DFT results

When rhombohedral FOY is calculated with HSE, the theoretical least direct gap is 6.64 eV. Experiment gives it a band gap of 7.2 eV (powder).
We ran HSE on MgSb2O6 in P-31m and found that its theoretical least direct gap is 4.33 eV. Experimentally, MgSb2O6 (P42/mnm) has an optical gap of 4.05 eV (the middle of three measurements from 3.86 to 4.3 eV, at an unstated temperature).
When CaIrSn in Pnma is calculated with r²SCAN, the energy of formation is -0.64 eV per atom.
When Br48Sb15Tm in Cm is calculated with HSE06+D3, the volume is 31.4 Å³ per atom.
We ran r²SCAN on La3Nb8O24 in C2/m and found that its energy of formation is -3.15 eV per atom.
We ran the study of a defect (r2SCAN+rVV10, against HSE06's band edges, with one trapped carrier's self-interaction removed) on Mg-site Na (Na_Mg) in MgTe2Zn in P-4m2 and found that its defect's formation energy in mid-gap, under the growth that favours it is 0.50 eV.
We ran r²SCAN on GaMn4Ni15 in P4/mmm and found that its volume is 11.2 Å³ per atom.
We ran DFT-LDA on Ag2Ba in Imma and found that its shear modulus is 20 GPa and its Young's modulus is 53 GPa.
When Cd3Se2Te in Fdd2 is calculated with r2SCAN+rVV10, the density is 5.68 g/cm³, the energy above competing phases is 8 meV/atom and the cohesive energy is 2.62 eV/atom.
We ran r²SCAN on As2OTi6 in C2/m and found that its volume is 14.6 Å³ per atom.
We ran r²SCAN on HfNi2Rh in P4/mmm and found that its shear modulus is 103 GPa and its Young's modulus is 265 GPa.
When Ba17Ca9O27Sr in P3m1 is calculated with PBE0, the theoretical band gap is 4.46 eV.
We ran r²SCAN on B3Nb in C2/c and found that its density is 6.02 g/cm³, its energy above competing phases is 94 meV/atom, its cohesive energy is 6.77 eV/atom and its states at Fermi level is 0.21 per eV per atom.
We ran r²SCAN on the (100) surface of Nb6PdGa in Pm-3 (remark: on the Nb side of (100), next to Nb) and found that its barrier to splitting adsorbed N2 in r2SCAN is 1.79 eV and its transition-state energy for splitting N2 in r2SCAN is -1.888 eV.
When NbSn2 in Fddd is calculated with r²SCAN, the energy of formation is -0.11 eV per atom.
When a (310) slab of AgC6F5 in Cmcm is calculated with r2SCAN+rVV10, the surface energy is 0.17 J/m².
When O19Ta7Y in P-6c2 is calculated with G0W0 with the Bethe-Salpeter equation (from r2SCAN), the theoretical optical gap by G0W0 and the Bethe-Salpeter equation is 4.45 eV, the energy of the lowest direct exciton by G0W0 and the Bethe-Salpeter equation is 4.45 eV and the theoretical binding energy of the exciton that the optical gap counts is 0.63 eV.
When As2Hg in I4122 is calculated with r2SCAN+D4, the density is 7.61 g/cm³, the energy above competing phases is 32 meV/atom and the states at Fermi level is 0.11 per eV per atom.
When BiInS2 in P-1 is calculated with r²SCAN, the theoretical band gap is 0.88 eV.
We ran r2SCAN+U on TaWO5 in C2/c and found that its density is 8.67 g/cm³ and its energy above competing phases is 29 meV/atom.
When CsHgScTe3 in Cmcm is calculated with r²SCAN, the energy of the cheapest swap of two unlike atoms is 0.90 eV.
When AgGaMg2S4 in Pmn21 is calculated with HSE, the theoretical least direct gap is 3.46 eV.
When AlB2-type B2V is calculated with r²SCAN, the shear modulus is 256 GPa and the Young's modulus is 597 GPa. In experiments on it, the Young's modulus is 510 GPa.
We ran r²SCAN on As3SeZr2 in P-4m2 (spin-restricted) and found that its density is 6.83 g/cm³, its cohesive energy is 4.66 eV/atom and its states at Fermi level is 0.272 per eV per atom.
When a (110) slab of full-Heusler Fe2GeMn is calculated with r²SCAN, the adsorption energy of O by r2SCAN is -1.504 eV.
When FeIn3Ti2O10 in P21 is calculated with r2SCAN+U, the net moment is 0.00 μB per atom.
We ran r2SCAN+rVV10 on CaLi2O4Si in I-42m and found that its density is 3.00 g/cm³, its energy above competing phases is -26 meV/atom and its cohesive energy is 5.65 eV/atom.
We ran r²SCAN on Hg2Nb2O7 pyrochlore and found that its density is 8.06 g/cm³, its energy above competing phases is -11 meV/atom and its cohesive energy is 5.06 eV/atom.
We ran r2SCAN+rVV10 on SmTe6Tl9 in I4/m and found that its volume is 32.8 Å³ per atom.
When Ag2GeS3TeZn in P1 is calculated with r2SCAN+rVV10, the density is 5.23 g/cm³, the energy above competing phases is 44 meV/atom and the cohesive energy is 3.36 eV/atom.
When KNbNd2O6 in C2/m is calculated with HSE (remark: 4f levels left out), the theoretical band gap is 5.15 eV.
We ran the study of doping limits (r2SCAN, against HSE06's band edges) on BaMgO6SrTe in F-43m and found that its p-type doping limit above the valence-band top is 0.77 eV.